First-principles data

| crystal | symmetry | case | method | remark | result | measured |
|---|---|---|---|---|---|---|
| Fe11O12 | P-1, No. 2 | - | r2SCAN+U | - | OH adsorption free energy 0.39 eV; η_OER 0.65 V; ΔG_O* − ΔG_OH* 1.88 eV | - |
| Hg3Cd8TcTe12(10-1) surface | P1, No. 1 | - | r2SCAN+rVV10 | - | surface energy 0.34 J/m^2 | - |
| CaSc2Rh3 | P4/mmm, No. 123 | - | r2SCAN | - | compression modulus 114 GPa | - |
| Pr3Re2O10 | C2/m, No. 12 | - | r2SCAN+rVV10 | - | average electron effective mass 4.33 m0 | - |
| CdZnGe2As4 | I-4 | - | r2SCAN | - | modulus of rigidity 37 GPa; Young's modulus of elasticity 93 GPa | - |
| Dy2GaSi(010) surface | P2_1/m, No. 11 | - | RPA, on RPBE's structures | - | E_ads^RPA(CO) -1.72 eV | - |
| LaYO2(O2) | Cm, No. 8 | - | r2SCAN | without LO-TO splitting | ω_max(Γ) 839 cm^-1 | - |
| hcp iron(0001) surface | - | - | r2SCAN | - | r²SCAN adsorption energy of O -1.334 eV | - |
| RbGe26Te27 | Fm-3m, No. 225 | spin polarization neglected | HSEsol | - | V/N 26.2 Å3/atom | - |
| orthorhombic bismuth metasilicate | Cmc2_1, No. 36 | - | r2SCAN+D4 | - | compression modulus 82 GPa | Bi2SiO5 (monoclinic ferroelectric, Cc): bulk modulus 69 GPa (300 K, high-pressure synchrotron powder XRD) |
| ScPtIn | P-62m, No. 189 | - | r2SCAN | - | enthalpy of formation -1.03 eV atom⁻¹ | - |
| NaAu2Si(301) surface | Pnma, No. 62 | - | r2SCAN | - | vacuum work function 4.00 eV | - |
| ScZn2 | P6_3/mmc, No. 194 | - | r2SCAN | - | crystallographic density D_x 5.89 g/cm³; decomposition energy (negative if stable) 18 meV/atom; cohesive energy E_c 2.71 eV atom⁻¹; DOS at the Fermi level 0.75 per eV per atom | - |
| Zr2Mo2C3 | C2/m, No. 12 | - | r2SCAN | - | V/N 13.2 Å3/atom | - |
| W2P3 | C2/m, No. 12 | - | r2SCAN | - | modulus of rigidity 107 GPa; Young's modulus of elasticity 259 GPa | - |
| Zn16TcSi15O48 | P1 | - | r2SCAN | - | enthalpy of formation -2.38 eV atom⁻¹ | - |